Simulation summary

alpha-aluminum oxide by vdW-DF3-opt2 => mean atomic volume 8.6 Å³/atom; vs experiment: volume = 8.47 Å³/atom (diffraction)
cesium tetrachlorocuprate in Pnma, no. 62 by HSE06+D3 => Debye characteristic temperature 118 K
hexagonal pentatitanium trisilicide by optB88-vdW => net spin moment 0.00 Bohr magnetons per atom
cerium tetraboride in P4/mbm, no. 127 by DFT (r2SCAN) => net spin moment 0.05 Bohr magnetons per atom
MnCu6La4S10 in P-1, no. 2 by DFT (r2SCAN) => crystal cohesive energy 4.85 eV/atom
Fe4PrP12 in Im-3, no. 204 by PBE+D3 => lattice parameter a 7.733 Å; vs experiment: a = 7.815 Å (filled skutterudite)
hexavanadium tridecaoxide in C2/m, no. 12 by r2SCAN0 => rigidity modulus μ of the isotropic aggregate 79.5 GPa, Young's modulus (isotropic average) 209 GPa, orientation-averaged Poisson's ratio 0.314, c11 326 GPa, c12 145 GPa, c13 95.8 GPa
zircon lutetium orthovanadate by DFT (LDA) (remark: the highest polar mode's) => transverse optical phonon frequency at the Γ point 846 cm^-1
In2BaO4 in P21/c, no. 14 by BLYP => calculated smallest valence-to-conduction band separation at the same k-point 1.16 eV; vs experiment: band gap = 2.8 eV (monoclinic, powder, diffuse reflectance)
alpha-manganese(II) sulfide by HSEsol (remark: in its own antiferromagnetic order) => net spin moment 0.00 Bohr magnetons per atom
tetragonal iron(II) telluride in P4/nmm, no. 129 by HSEsol => calculated E_g 1.57 eV
trigonal selenium by HSE06+D3 => mean atomic volume 25.2 Å³/atom; vs experiment: volume = 26.10 Å³/atom (diffraction)
beryllium bromide in Ibam, no. 72 by revTPSS (remark: it relaxed far from the starting structure) => mean atomic volume 43.0 Å³/atom; vs experiment: volume = 26.77 Å³/atom (diffraction)
Heusler Pd2ZrAl in Fm-3m by RPBE => lattice parameter a 6.506 Å; vs experiment: a = 6.394 Å (polycrystal, powder X-ray diffraction)
perovskite potassium zinc fluoride by revPBE+D3 => high-frequency dielectric constant ε_∞ 2.35; vs experiment: electronic permittivity = 2.17 (single crystal, infrared reflectivity at room temperature)
scheelite-type PbWO4 in I41/a by rVV10 => incompressibility 75 GPa; vs experiment: bulk modulus = 64 GPa (scheelite type, high-pressure unit-cell compression)
indium antimonide by HSE06+D3 => incompressibility 51 GPa; vs experiment: bulk modulus = 46.2 GPa
WTe2 in Pmn21 by BEEF-vdW => net spin moment 0.00 Bohr magnetons per atom
Ba in Im-3m by r2SCAN+D3 => c33 13.2 GPa, c44 9.3 GPa, c66 9.3 GPa; vs experiment: C44 = 9.5 GPa (single crystal)
C15 Zn2Zr by DFT (r2SCAN) => site-resolved spin magnetic moment of Zr 0.71 μB
α-sodium iridate by revTPSS => mean atomic volume 11.4 Å³/atom
Al2Fe3Si4 in Cmcm, no. 63 by OFR2 => formation energy from the elements -0.37 eV/atom
EuKPSe4 in P21/m, no. 11 by hybrid DFT (HSE06) => calculated E_g 1.84 eV; vs experiment: band gap = 1.88 eV
H3PO4 in P21/c by rev-vdW-DF2 => mean atomic volume 9.9 Å³/atom; vs experiment: volume = 8.67 Å³/atom (295 K, diffraction)